Simulation summary

r2SCAN meta-GGA run on tetragonal AlMnTi2 (space group #123) finished: average volume per atom = 14.5 Å³/atom
r2SCAN meta-GGA run on hexagonal Zn6Au3Sr2 (space group #189) finished: average volume per atom = 20.6 Å³/atom
r2SCAN meta-GGA run on orthorhombic GaSc3 (space group #71) finished: average volume per atom = 21.6 Å³/atom
r2SCAN meta-GGA run on tetragonal PdNi2Ti2 (space group #127) finished: average volume per atom = 13.5 Å³/atom
r2SCAN meta-GGA run on Rb2Au3 (space group Immm) finished: average volume per atom = 29.2 Å³/atom [expt.: volume 28.51 Å³/atom (diffraction)]
r2SCAN+rVV10 run on monoclinic Y2DyCs3S6 (space group #12) finished: average volume per atom = 28.6 Å³/atom
r2SCAN+rVV10 run on Rb2Na2TeS (space group P4mm) finished: average volume per atom = 31.8 Å³/atom
r2SCAN meta-GGA run on monoclinic CaP4O11 (space group #14) finished: average volume per atom = 15.2 Å³/atom